Computed values

| Crystal | Space group | Case | Theory | Remark | Cell volume per atom [Å^3/atom] | measured |
|---|---|---|---|---|---|---|
| stannite-type Cu2ZnGeTe4 | - | - | PBEsol | - | 27 | - |
| Co2Ni2Ga3Hg | Fmmm, no. 69 | - | MACE-MPA-0 (machine-learned potential) | - | 13 | - |
| L21 MnFe2Ga | - | - | PET-OMat-S (machine-learned potential) | not the ground state | 12 | - |
| ZnInAlS4 | I-4, no. 82 | - | rev-vdW-DF2 | - | 22 | - |
| ZrGe2O6 | P-31m, no. 162 | - | r²SCAN+D3(BJ) | - | 10 | - |
| TiAgB | Cmcm, no. 63 | - | r2SCAN | - | 13 | - |
| NbCo2Cu | Fm-3m, no. 225 | - | SCAN | - | 12 | - |
| B2 RuAl | - | (110) biaxial strain, ε = +1.5% | PET-MAD-S 1.6 (machine-learned potential) | - | 14 | unstrained RuAl (Pm-3m): volume = 13.39 Å³/atom (diffraction) |
| rock-salt YSe | - | - | r2SCAN | - | 24 | volume = 23.19 Å³/atom (diffraction) |
| ordered Ti2Mo0.5W0.5Al3 | C2/m, no. 12 | uniaxial strain ε = +0.8% along [010] | r²SCAN+SOC | - | 16 | - |
| α-PbO2 | Pbcn | -0.5% uniaxial strain along [100] | HSE06 | - | 13 | unstrained PbO2 (Pbcn): volume = 13.49 Å³/atom (diffraction) |
| NaSbW2O8 | I-4, no. 82 | - | PET-OMAD-S (machine-learned potential) | - | 13 | - |